DFT results

[r2SCAN] monoclinic Mg2 O6 Ti1 Zr1 in C2/m, no. 12: mean atomic volume = 11.0 Å³ per atom
[r2SCAN] tetragonal Ba3 Zn1 in P4/mmm, no. 123: mean atomic volume = 49.3 Å³ per atom
[r2SCAN+D3(BJ)+SOC] rhombohedral Hg1 Mg2 Te5 Zn2 in R3m, no. 160: mean atomic volume = 31.3 Å³ per atom
[EAM (force field)] hcp Au in P63/mmc: mean atomic volume = 16.8 Å³ per atom [experiment: volume = 17.77 Å³/atom (diffraction)]
[PET-OMAD-S (machine-learned potential)] cubic Ag1 Au1 Sn1 in F-43m, no. 216: mean atomic volume = 21.8 Å³ per atom
[HSE06] rhombohedral Mg2 Pb3 S5 in R-3m, no. 166, -2% strain applied along the [1-100] axis: mean atomic volume = 22.7 Å³ per atom
[PET-OMAD-S (machine-learned potential)] rhombohedral Al1 N2 Sc1 in R-3m, no. 166: mean atomic volume = 9.7 Å³ per atom
[r2SCAN] orthorhombic As2 Ba2 Mg1 in Cmc2_1, no. 36: mean atomic volume = 32.8 Å³ per atom
[HSE06] CuZnHgBS4 in I-4: mean atomic volume = 18.0 Å³ per atom
[vdW-DF2] orthorhombic Mg3 Pd6 Ti2 Zr1 in Immm, no. 71: mean atomic volume = 17.6 Å³ per atom
[PBEsol] tetragonal K3 Rb1 Se2 in P-4m2, no. 115: mean atomic volume = 38.2 Å³ per atom
[MACE-MPA-0 (machine-learned potential)] rhombohedral Ge1 La2 O6 Ti1 in R-3, no. 148: mean atomic volume = 13.7 Å³ per atom